Computed values

## PdCo3Ge2Si2 in #6
GGA-PBE results
mean distance from the Co site to its 10 nearest neighbours: 2.563 Å

## ordered Mg0.4Zn0.6O in #160, under biaxial strain of +2.4% in the (0001) plane
GGA-PBE results
theoretical band gap: 1.2 eV
lab value: Mg0.4Zn0.6O (alloy, wurtzite, P63mc): optical gap 4.35 eV (film, 298 K, approximate, excitonic absorption edge, barrier layers, optical transmittance)

## Si2GeO6 in C222, +1% biaxial strain in the (001) plane
rigid-ion Morse (force field) results
energy relative to the unstrained cell: 1.207 meV/atom
mean in-plane stress, positive in tension: 1.292 GPa

## Zr4CoPt15 in #123
GGA-PBE results
volume: 16 Å³/atom

## YSc2N3 in #63
r²SCAN results
electron effective mass: 0.23 m_e

## wurtzite AlP in #186, under an applied pressure of 4 GPa
GGA-PBEsol results
remark: without LO-TO splitting
highest zone-center phonon: 455 cm-1

## FeSe in #225
r²SCAN+rVV10 results
remark: not the ground state; doubtful
energy relative to the P4/nmm structure: -19.04 meV/atom

## AgCuPdBi in #216
r²SCAN results
volume: 18 Å³/atom

## α-MnTe in #194
GGA-PBEsol results
density of states within about 0.2 eV of the Fermi level: 0.146 states/eV per atom
largest spin moment on one atom: 3.894 μB
lab value: ordered moment 4.35 μB (single crystal, for Mn, single-crystal neutron diffraction at 90 K)

## rock-salt SnS in Fm-3m
LDA results
remark: without LO-TO splitting
highest zone-center phonon: 63 cm-1

## Cd2AsI in #166
LDA results
density of states within about 0.2 eV of the Fermi level: 0.238 states/eV per atom
mean Fermi velocity: 6.570 10⁵ m/s
shear modulus (Hill average): 19.18 GPa
Young's modulus (Hill average): 51.36 GPa
elastic constant C11: 82.84 GPa
elastic constant C12: 41.50 GPa

## RuPtIr4Si6 in #121, lattice fixed to that of RuPtNi4Si6
r²SCAN results
theoretical band gap: 0.0 eV

## ZrGeSi4N8 in #6
GGA-PBE results
remark: without LO-TO splitting
highest zone-center phonon: 1039 cm-1

## CeAuSn in #186, -1% [0001] uniaxial strain
GGA-PBEsol results
theoretical band gap: 0.0 eV

## Sn2GeTe3 in #164, shear strain of +1.8% between the [1-100] and [11-20] directions
GGA-PBE results
mean distance to the nearest neighbour: 3.098 Å
shortest distance from Ge to its first shell of neighbours: 3.027 Å
longest distance from Ge to its first shell of neighbours: 3.062 Å

## Li2FeO2F in P-3m1
PBE+U results
largest spin moment on one atom: 4.280 μB

## CdMg3S3Te in P3m1
LDA results
theoretical smallest direct gap: 0.780 eV

## ordered Cd0.25Zn0.75S in #156
GGA-PBE results
theoretical smallest direct gap: 1.510 eV
lab value: Cd0.25Zn0.75S (alloy, P63mc): band gap 3.2 eV (film, optical absorption)

## ordered Sc3Mg0.5Cd0.5C in #225, under biaxial strain of -1.5% in the (001) plane
GGA-PBEsol results
volume: 18 Å³/atom

## ordered Ga0.5Al0.5N in #156, under biaxial strain of -1% in the (0001) plane
GGA-PBEsol results
electron effective mass: 0.24 m_e

## ordered Sc0.25Ga0.25Al0.5N in #6, biaxially strained by +1.6% in the (001) plane, cell otherwise fixed
PET-MAD-S 1.6 (machine-learned potential) results
energy relative to the unstrained cell: 7.551 meV/atom
mean in-plane stress, positive in tension: 6.327 GPa

## LaCo5 in Cccm, -2.4% uniaxial strain along [010]
LDA results
remark: doubtful
magnetic moment: 0.9 μB/atom
lab value: unstrained LaCo5 (CaCu5 type, P6/mmm): saturation moment per atom 1.18 μB

## GaAlP2 in P-4m2, -1.5% uniaxial strain along [100]
GGA-PBE results
lowest optical phonon at the zone centre (negative if imaginary): 121.5 cm⁻¹

## Mg4SnSiO8 in F-43m, -2.4% biaxial strain in the (001) plane, other dimensions held
GGA-PBEsol results
remark: doubtful
hole mass (harmonic mean over directions): 1.786 m_e